Calculated properties

Task: estimate the GW (G0W0@PBE) result for cubic BaTiO3 (ε_biax = -1% in the (001) plane).
Answer: theoretical band-gap energy 3.02 eV
When unstrained BaTiO3 (Pm-3m) is measured, the band gap is 3.41 eV (thermal gap from high-temperature equilibrium conductivity (above 600 C), conductivity minimum vs PO2).

Task: estimate the PBE result for CaMnF4 (space group I4/mcm, no. 140) (+2.4% (001) biaxial strain, out-of-plane dimension fixed).
Answer: highest spin moment of any atom 4.144 μB, total energy per atom referenced to zero strain 6.862 meV atom⁻¹ and average in-plane stress (σxx + σyy)/2 (tensile > 0) 3.245 GPa

Task: estimate the PBEsol result for GeSiO4 (space group I-4).
Answer: electron band mass 0.55 m₀

Task: estimate the revPBE result for Cs2AgSbCl6 double perovskite (space group Fm-3m, no. 225).
Answer: theoretical band-gap energy 1.27 eV

Task: estimate the PBEsol result for PtCu3 (space group R-3m, no. 166) (with the lattice vectors of CoCu3).
Answer: average nearest-neighbor distance 2.444 angstrom and mean Pt-site bond distance (CN = 12) 2.547 angstrom

Task: estimate the PBEsol result for Fe5Co4Ni (space group R-3m).
Answer: formation enthalpy 0.00 eV per atom

Task: estimate the PBEsol result for ordered Mg0.5Cd0.25Zn0.25O (space group P4mm, no. 99).
Answer: lowest Γ-point phonon frequency excluding acoustic modes (imaginary reported as negative) 92.64 cm-1

Q: What does LDA give for Mn2SnTiO6 (space group R3)?
A: The directional harmonic mean hole mass ⟨1/mh*⟩⁻¹ is 1.374 m₀ and the highest spin moment of any atom is 4.361 μB.

Q: What does PBE give for L11 NiCu (pressure: 1.5 GPa)?
A: The mean atomic volume is 11.2 Å3/atom.

Task: estimate the PBEsol result for NbWMoSi6 (space group Fmm2, no. 42) (ε_biax = -1.2% in the (001) plane).
Answer: average DOS within approximately ±0.2 eV of the Fermi level 0.276 states/eV per atom, total energy per atom referenced to zero strain 7.225 meV atom⁻¹ and average in-plane stress (σxx + σyy)/2 (tensile > 0) -7.087 GPa

Q: What does r2SCAN give for ordered AlW0.5Mo0.5 (space group C2/m, no. 12) (ε_biax = +1% in the (001) plane)?
A: The mean atomic volume is 15.4 Å3/atom.

Q: What does r2SCAN give for Ti2IrNiSi2 (space group P21/m, no. 11) (+1.5% axial strain in the [001] direction)?
A: The mean atomic volume is 13.8 Å3/atom.

Task: estimate the PET-OMat-S (machine-learned potential) result for ordered Cs0.5K0.5 (space group Pm-3m, no. 221) (ε_biax = -1% in the (001) plane).
Answer: mean atomic volume 93.6 Å3/atom

Task: estimate the PBEsol result for anatase TiO2 (space group I41/amd, no. 141) (ε_biax = -3% in the (110) plane).
Answer: electron band mass 0.54 m₀
Experiment gives unstrained TiO2 (anatase, I41/amd) an electron mass of 1 m_e (smallest effective mass, slightly oxygen-deficient).

Task: estimate the LDA result for CaSi2 (space group I41/amd).
Answer: formation enthalpy -0.46 eV per atom
In the lab, CaSi2 (R-3m) shows a formation enthalpy of -151.04 kJ/mol.

Q: What does PBEsol0 give for zinc-blende GaAs (space group F-43m, no. 216) (ε_biax = -3% in the (001) plane)?
A: The theoretical band-gap energy is 1.87 eV.
In the lab, unstrained GaAs (F-43m) shows a band gap of 1.42 eV (300 K, bulk).

Q: What does r2SCAN give for L12 Pt3Ag (space group Pm-3m, no. 221) (ε_biax = +1.5% in the (110) plane)?
A: The mean atomic volume is 15.9 Å3/atom.
Experiment gives unstrained Pt3Ag (Pm-3m) a volume of 14.83 Å³/atom (diffraction).

Task: estimate the r2SCAN result for ordered Hf0.25Zr0.75O2 (space group Immm, no. 71).
Answer: theoretical Eg^dir 4.199 eV

Task: estimate the r2SCAN+D3(BJ) result for ordered Cd0.5Zn0.5ClBr (space group Cm, no. 8) (+3% (100) biaxial strain, out-of-plane dimension fixed).
Answer: theoretical band-gap energy 3.58 eV

Task: estimate the SevenNet-l3i5 (machine-learned potential) result for LaAlSc2O6 (space group P3m1).
Answer: formation enthalpy -3.03 eV per atom

Q: What does PBEsol give for NbWMo5 (space group Fmm2, no. 42) (-0.8% axial strain in the [001] direction)?
A: The d_max from W to its first coordination shell is 2.735 angstrom and the mean strain normal to the load axis is 0.265 %.

Task: estimate the LDA result for KSn2Br5 (space group I4/mcm, no. 140) (with the lattice vectors of KSn2I5).
Answer: theoretical Eg^dir 2.501 eV

Q: What does PBEsol give for ordered Hf0.25Zr0.5Ti0.25N (space group Pmm2, no. 25) (+2% (001) biaxial strain, out-of-plane dimension fixed) (remark: doubtful: the k-mesh, or the interpolation on it, may be too coarse)?
A: The average DOS within approximately ±0.2 eV of the Fermi level is 0.304 states/eV per atom.

Task: estimate the LDA result for TiNb4CN4 (space group C2/m, no. 12) (+3% axial strain in the [100] direction).
Answer: mean atomic volume 10.4 Å3/atom

Q: What does PBEsol give for Fe2Co3Ni3 (space group P4mm)?
A: The net magnetization is 1.49 Bohr magnetons per atom.

Task: estimate the PBE result for TiNbN2 (space group P4/mmm) (+2% uniaxial strain along [100], other dimensions held) (remark: doubtful).
Answer: total energy per atom referenced to zero strain 5.167 meV atom⁻¹

Q: What does HSE06@PBE give for Cd2SeTe (space group P3m1) (+1.6% biaxial strain in the (0001) plane)?
A: The theoretical band-gap energy is 0.84 eV.

Q: What does SCAN give for RhCu2Al3 (space group Fmm2, no. 42) (pressure: 10 GPa)?
A: The average DOS within approximately ±0.2 eV of the Fermi level is 0.245 states/eV per atom.

Task: estimate the PBE result for WAl (space group Imma, no. 74).
Answer: mean atomic volume 15.5 Å3/atom

Task: estimate the PBEsol result for ordered Si0.5Ge0.25Sn0.25 (space group Cm, no. 8) (ε_biax = -0.5% in the (001) plane).
Answer: average DOS within approximately ±0.4 eV of the Fermi level 0.098 states/eV per atom, total energy per atom referenced to zero strain 0.706 meV atom⁻¹ and average in-plane stress (σxx + σyy)/2 (tensile > 0) -0.831 GPa

Task: estimate the PET-OMat-S (machine-learned potential) result for ordered PbGe0.25Sn0.75 (space group P2, no. 3) (-2% axial strain in the [001] direction).
Answer: total energy per atom referenced to zero strain 0.951 meV atom⁻¹ and uniaxial stress σ (positive in tension) -0.388 GPa

Q: What does r2SCAN give for HfNb3O8 (space group Immm) (-1.6% biaxial strain in the (001) plane)?
A: The average DOS within approximately ±0.4 eV of the Fermi level is 0.375 states/eV per atom, the total energy per atom referenced to zero strain is 12.10 meV atom⁻¹ and the average in-plane stress (σxx + σyy)/2 (tensile > 0) is -10.43 GPa.